Simulation summary

Formula, Symmetry, Case, Theory, Remark, Result, experiment
Na2PtIBr5, "P1, No. 1", -, PET-MAD-S 1.6+D3(BJ) (machine-learned potential), -, G_VRH 8.76 GPa; VRH-averaged elastic modulus E 22.68 GPa; maximum zone-centre phonon frequency ω_max of the modelled cell 220.3 cm-1; excess enthalpy over a mechanical mixture of R-3 Na2PtI6 and R-3 Na2PtBr6 4.964 meV/atom; Poisson's ratio (Hill) 0.295, -
Cs-K-Zn-Bi compound Cs2K2ZnBi2, "R-3m, No. 166", -, r²SCAN, -, atomic volume 49.7 A^3/atom, -
ordered K0.75Rb0.25TlS, "P3m1, No. 156", -, r²SCAN, -, directionally averaged hole effective mass (harmonic mean) 1.169 m0; maximum zone-centre phonon frequency ω_max of the modelled cell 224.6 cm-1; excess enthalpy over a mechanical mixture of P3m1 RbTlS and P3m1 KTlS 0.688 meV/atom, -
Ba-Pt-Ga compound BaPtGa, "P-6m2, No. 187", -, HSEsol+SOC, -, mean density of states in a window of roughly ±0.2 eV centred on E_F 0.590 states/eV per atom; Fermi-surface average of v_F 5.126 10⁵ m/s, -
Mg-Y-Fe compound MgYFe4, "F-43m, No. 216", -, GGA-PBEsol, -, B_0 106 GPa, -
ZrTe2 (zirconium ditelluride), "R-3m, No. 166", -, HSE06+D3(BJ), -, mean density of states in a window of roughly ±0.2 eV centred on E_F 0.203 states/eV per atom; Fermi-surface average of v_F 5.896 10⁵ m/s, -
Nb-Ru-Ir-Co compound NbRuIrCo, "Pmmm, No. 47", -, SevenNet-l3i5 (machine-learned potential), without LO-TO splitting, highest optical phonon frequency at Γ 212 cm-1, -
lanthanum rhodium germanide LaRhGe, "P4/nmm, No. 129", -, HSE, -, lowest zone-center optical phonon frequency (negative if imaginary) 99.30 cm-1, -
Hf4PbSiAs6, "I-42m, No. 121", -, GGA-PBEsol, -, theoretical density 10.18 g/cm3; average nearest-neighbour interatomic distance 2.726 Å; cell parameter a 5.303 Å; cell length c 16.23 Å; mean bond length between the Si site and its 8 nearest neighbours 2.751 Å, -
ordered PbMgS1.5Se0.5, "Pmm2, No. 25", -, HISS+SOC, -, computed E_g 1.31 eV, -
Ga3B2As4Sb, "Cm, No. 8", -, PET-MAD-S 1.6 (machine-learned potential), -, θ_D^el 392.9 K, -
ordered In0.25Al0.75Sb, "Cm, No. 8", -, r²SCAN+D4+SOC, doubtful: it includes the strain energy of another functional's geometry, formation energy per atom -0.23 eV/atom, -
SeOF2, Pca21, -, PET-OMAD-S+D3(BJ) (machine-learned potential), -, atomic volume 15.3 A^3/atom, volume 16.44 Å³/atom (diffraction)
ordered Cs0.5Rb0.5CaP, "P4mm, No. 99", -, GGA-PBEsol, -, formation energy per atom -0.82 eV/atom, -
ZrV2C2, R-3m, on the lattice of TaV2C2, HSE, without LO-TO splitting, highest optical phonon frequency at Γ 688 cm-1, -
ordered Mg0.2Hg0.6Zn0.2Te, "R3m, No. 160", at 6 GPa, GGA-PBEsol, without LO-TO splitting, highest optical phonon frequency at Γ 309 cm-1, -
ordered Cs0.25K0.25Rb0.5MgP, "I4mm, No. 107", "+2% biaxial strain in the (100) plane, other dimensions held", r²SCAN, -, average nearest-neighbour interatomic distance 2.935 Å; shortest bond length from Rb to its first coordination sphere 3.502 Å; longest Rb bond length in the first coordination shell 4.537 Å, -
titanium gallium boride Ti2GaB6, "R-3m, No. 166", -, HSE, -, atomic volume 8.6 A^3/atom, -
barium palladium zinc germanide BaPdZn2Ge, "Imm2, No. 44", at 2 GPa, BEEF-vdW, -, mean density of states in a window of roughly ±0.2 eV centred on E_F 0.387 states/eV per atom, -
Ta-Pt-Ni compound TaPt2Ni, "I4/mmm, No. 139", -, GGA-PBEsol, -, mean density of states in a window of roughly ±0.2 eV centred on E_F 0.415 states/eV per atom; Fermi-surface average of v_F 4.902 10⁵ m/s; G_VRH 125.8 GPa; VRH-averaged elastic modulus E 328.4 GPa; elastic stiffness coefficient c11 384.9 GPa; elastic stiffness coefficient c12 236.8 GPa, -
Ba2AgAuO4, C2/m, +3.38% shear strain between [100] and [001], r²SCAN, -, lowest zone-center optical phonon frequency (negative if imaginary) 41.79 cm-1, -
La-Zr-Al compound LaZr5Al4, "P4/mmm, No. 123", -, GGA-PBEsol, -, atomic volume 20.2 A^3/atom, -
scheelite lutetium orthovanadate, -, -, r²SCANh, -, computed E_g 3.99 eV, LuVO4 (I41/amd): band gap 3.8 eV (single crystal)
3C-SiC, F-43m, -0.5% biaxial strain in the (111) plane, GGA-PBEsol, without LO-TO splitting, highest optical phonon frequency at Γ 799 cm-1, "unstrained SiC (3C (zinc blende), F-43m): highest zone-centre phonon 797.5 cm⁻¹ (292 K, FTIR reflectance)"